crystal & symmetry & system & functional & remark & highest-frequency Γ mode without LO–TO splitting [cm⁻¹] & measured \\
\hline
ZrO2 & P42/nmc & +1% uniaxial strain along [110] & PBEsol & without LO-TO splitting & 639 & unstrained ZrO2 (tetragonal, P42/nmc): highest zone-centre phonon = 648 cm⁻¹ (powder, Raman spectroscopy) \\
InGaPAs & R3m, no. 160 & under biaxial strain of -0.5% in the (0001) plane & GFN1-xTB (tight binding) & without LO-TO splitting & 321 & - \\
NaCl-type tin arsenide & - & - & PBEsol & without LO-TO splitting & 97 & - \\
KLiWCl6 (potassium lithium tungsten chloride) & F-43m, no. 216 & - & SevenNet-0 (machine-learned potential) & without LO-TO splitting & 325 & - \\
BaSnF4 (barium tetrafluorostannate) & P4/nmm, no. 129 & +3% strain along the [110] axis, no transverse cell relaxation & PBE+D3(BJ) & without LO-TO splitting & 447 & BaSnF4 (P4/nmm): highest zone-centre phonon = 467 cm⁻¹ (powder, Raman at ambient pressure) \\
Pt2Si & I4/mmm & - & PET-MAD-S 1.6 (machine-learned potential) & doubtful; without LO-TO splitting & 322 & - \\
InGaAlSb3 (indium gallium aluminum antimonide) & P3m1, no. 156 & - & PBE & without LO-TO splitting & 302 & - \\
YScAl2O6 (yttrium scandium aluminum oxide) & P-3m1, no. 164 & - & PBEsol & without LO-TO splitting & 814 & - \\